DFT results

r2SCAN+U run on NiZnCu₂O₅ (No. 166) finished: mass density = 6.24 g/cm³, ΔE vs. competing phases = 57 meV atom⁻¹, DOS at the Fermi level = 0.26 per eV per atom
r2SCAN meta-GGA run on Nb₃Zr₆C₂N₇ (No. 187) finished: modulus of rigidity (G) = 175 GPa, modulus of elasticity in tension = 432 GPa
r2SCAN meta-GGA run on cubic Sr₂Si finished: volume per atom = 37.0 Å^3/atom [measured: Sr2Si (Pnma): volume = 33.35 Å³/atom (diffraction)]
r2SCAN+U run on Ba3Mo2O7 (I4/mmm) finished: ΔHf = -2.71 eV/atom
GGA-PBEsol run on MoLaN₃ (No. 161) finished: modulus of rigidity (G) = 52 GPa, modulus of elasticity in tension = 142 GPa
r2SCAN+rVV10 run on SnSe₃ (No. 1) finished: mass density = 5.57 g/cm³, ΔE vs. competing phases = 18 meV atom⁻¹, E_coh = 3.21 eV/atom, DOS at the Fermi level = 0.05 per eV per atom
r2SCAN meta-GGA run on CoLa (No. 141) finished: ΔHf = 0.04 eV/atom
r2SCAN meta-GGA run on ZrSrO₃ (No. 20) finished: volume per atom = 14.9 Å^3/atom [measured: ZrSrO3 (Pnma): volume = 13.79 Å³/atom (diffraction)]